| Crystal | Space group | Case | Theory | Remark | Result | experiment |
|---|---|---|---|---|---|---|
| lead metaantimonate | No. 162 | (11-20) surface, 5.4 Å film | HSE06@PBE | - | calculated E_gap 3.94 eV | bulk PbSb2O6 (P-31m): band gap = 3.54 eV (powder, UV-vis diffuse reflectance) |
| Al₃Sb₂P | No. 119 | (100) surface, 10.6 Å film | PBE | - | average nearest-neighbour interatomic distance 2.526 angstrom; extent of the slab's atomic coordinates along the surface normal 9.206 angstrom; minimum interatomic distance 2.357 angstrom | - |
| ScSnGeSbSe₃S₂ | No. 156 | - | rVV10 | - | enthalpy of formation -0.72 eV per atom | - |
| MgZnO2 | - | (110) film, about 8 Å thick ({100} on the underlying cubic axes), with Sn for the outermost Zn | GLLB-SC | - | calculated direct band gap 4.749 eV | - |
| ordered MgS₀.₈Te₀.₂ | No. 166 | (11-20) surface, 3.8 Å film | RPBE | - | calculated E_gap 2.11 eV | - |
| rutile hafnia | No. 136 | (001) surface, 6.4 Å film | PBEsol | - | surface energy γ 1.74 J/m^2 | - |
| Mg2ZnCl6 | - | Br substituting for Cl (next to 1 Mg and 2 Zn) in a sheet, 1 in 18 | PBE+U | - | calculated widest band gap in the vicinity of the Fermi level 4.804 eV; calculated E_LUMO − E_HOMO 4.804 eV | - |
| W2GeSi3 | Amm2 | (010) surface, 4.6 Å film | PBEsol | doubtful: it includes the strain energy of another functional's geometry | surface energy γ 2.32 J/m^2 | - |
| CuAu-ordered In₀.₅Ga₀.₅Sb | No. 115 | - | r2SCAN | doubtful: it includes the strain energy of another functional's geometry | mixing energy relative to InSb and GaSb in the F-43m structure 17.87 meV per atom | - |
| ordered Al₀.₂₅Ga₀.₇₅Te₀.₅Se₀.₅ | No. 156 | - | LDA | - | harmonic mean of the directional hole effective masses 0.161 m0; mixing energy relative to Ga₂TeSe and Al₂TeSe in the P-6m2 structure -16.68 meV per atom | - |
| monoclinic arsenic selenide | No. 14 | 2D sheet, 1 layer | r²SCAN+D3(BJ) | - | calculated E_gap 2.08 eV | bulk As2Se3 (P21/c): band gap = 1.8 eV |
| Cu₂ZnPbS₄ | No. 82 | (100) surface, 13.9 Å film | revPBE+D3(BJ) | doubtful: it includes the strain energy of another functional's geometry | surface energy γ 1.05 J/m^2 | - |
| CaLa2S4 | I-42d | P substituting for S, 1 in 16 | r2SCAN | - | lattice constant a 8.669 angstrom; unit-cell parameter c 8.807 angstrom; avg. dopant–NN distance (9 neighbors) 3.122 angstrom; ΔV/V (per-atom volumes) 0.277 % | - |
| ordered Al₁.₅In₀.₅O₃ | No. 8 | - | SevenNet-l3i5 (machine-learned potential) | - | volume 10.9 Å^3/atom | - |
| NbSSe | No. 160 | - | PBE+D3(BJ) | - | enthalpy of formation -1.03 eV per atom | - |
| alpha-cristobalite germania | No. 92 | (001) surface, 9.1 Å film | HSE06@PBE | - | ionization potential 9.50 eV | - |
| W₂MoSi₆ | No. 12 | - | LDA | - | density of electronic states g(E) within roughly 0.2 eV on either side of the Fermi level 0.085 states/eV per atom | - |
| LiSbSe₂ | No. 11 | (010) surface, 14.4 Å film | PBE | - | EA 4.55 eV | - |
| CdZnSn2O6 | R3 | - | AM05 | - | harmonic mean of the directional hole effective masses 2.537 m0 | - |
| L10 FePt | P4/mmm | (110) surface, 11.4 Å film | MEAM (force field) | - | surface energy γ 2.76 J/m^2 | - |
| wolframite-type magnesium tungstate | No. 13 | - | HSE06 | - | calculated direct band gap 4.818 eV | band gap = 4.95 eV (77 K, excitation threshold of thermally stimulated luminescence) |
| ordered MgSn₀.₅Si₀.₅O₃ | No. 146 | Sb_Si center, 1 in 4 | r²SCAN+D3(BJ) | doubtful: it includes the strain energy of another functional's geometry | substitutional energy 6.02 eV | - |
| Mo₂GaC MAX phase | - | Sn_Ga center, under +1.2% of biaxial strain in the (0001) plane (on the ordered crystal's own axes), 25% Sn | WC | - | density of electronic states g(E) within roughly 0.4 eV on either side of the Fermi level 0.602 states/eV per atom | - |
| ordered H₂Mg₀.₅Cd₀.₅O₂ | No. 12 | 2D sheet, 2 layers | PBEsol+D3(BJ) | - | cleavage energy Ecl 1.05 J/m^2 | - |